Compound & Space group & Case & lab value & Method & Remark & Result \\
\hline
RbYIn2F6 & R3 & at 1.5 GPa & - & DD-RSH-CAM & - & calculated smallest direct gap 5.487 eV \\
trigonal Ta$_{2}$Nb$_{2}$CN & P3m1, #156 & +2% biaxial strain in the (0001) plane, other dimensions held & - & r2SCAN & without LO-TO splitting & highest zone-center phonon frequency 602 cm⁻¹ \\
tetragonal WCuAl$_{2}$ intermetallic & I4/mmm, #139 & - & - & PBEsol & - & volume 14 Å³ per atom \\
triclinic Li$_{4}$Sn$_{2}$Se$_{3}$STe$_{2}$ & P1, #1 & - & - & HSE06 & - & mean electron effective mass 0.54 electron masses \\
hexagonal gadolinium sesquioxide & P$\bar{3}$m1, #164 & -2.4% biaxial strain in the (10-10) plane & unstrained Gd2O3 (Ia-3): highest zone-centre phonon = 569 cm⁻¹ (powder, Raman) & PBEsol & without LO-TO splitting & highest zone-center phonon frequency 482 cm⁻¹ \\
Hf3AuCu2 & P4/mmm & - & - & r2SCAN+SOC & - & density of states within about 0.2 eV of the Fermi level 1.039 states/eV per atom \\
orthorhombic ordered Mg$_{0.25}$Zn$_{0.75}$Te & Pmm2, #25 & - & Mg0.25Zn0.75Te (alloy, F-43m): band gap = 2.4 eV (UV-vis-NIR transmittance) & r2SCAN & - & calculated smallest direct gap 1.960 eV \\
CdZn2WAs4 & I-42m & - & - & r2SCAN+SOC & - & volume 24 Å³ per atom \\
monoclinic cesium sodium zinc sulfide (CsNaZnS$_{2}$) & C2/c, #15 & - & - & PBEsol & - & formation energy -1.1 eV per atom \\
tetragonal ordered GaP$_{0.8}$Sb$_{0.2}$ & I$\bar{4}$m2, #119 & - & - & PET-OMat-S (machine-learned potential) & - & volume 23 Å³ per atom \\
tetragonal gallium(III) arsenate (GaAsO$_{4}$) & I$\bar{4}$, #82 & - & - & PET-OMAD-S (machine-learned potential) & - & shear modulus (Hill average) 16.78 GPa; Young's modulus (Hill average) 40.82 GPa; elastic constant C11 51.27 GPa; elastic constant C12 -2.09 GPa; elastic constant C13 20.12 GPa; elastic constant C33 39.26 GPa \\
cubic NbMnFeSn intermetallic & F$\bar{4}$3m, #216 & - & - & PET-OMat-S (machine-learned potential) & - & longitudinal speed of sound in a polycrystal 5.941 km/s; transverse speed of sound in a polycrystal 3.219 km/s; elastic Debye temperature 437.9 K \\
trigonal Ga$_{9}$NAs$_{8}$ & P31m, #157 & +1.6% biaxial strain in the (10-10) plane & - & PBEsol & doubtful: differences from other cells or methods may come from unequal k-meshes, smearings or other settings & lowest optical phonon at the zone centre (negative if imaginary) 54.55 cm⁻¹ \\
Mg4HgSTe4 & R3m & - & - & TPSS & - & calculated band gap 0.9 eV \\
orthorhombic RuRhPtAl$_{3}$ intermetallic & Amm2, #38 & - & - & r2SCAN & - & formation energy -1.1 eV per atom \\
Cs2CaCd2S4 & C2/m & - & - & PET-MAD-S 1.6 (machine-learned potential) & - & bulk modulus 28 GPa \\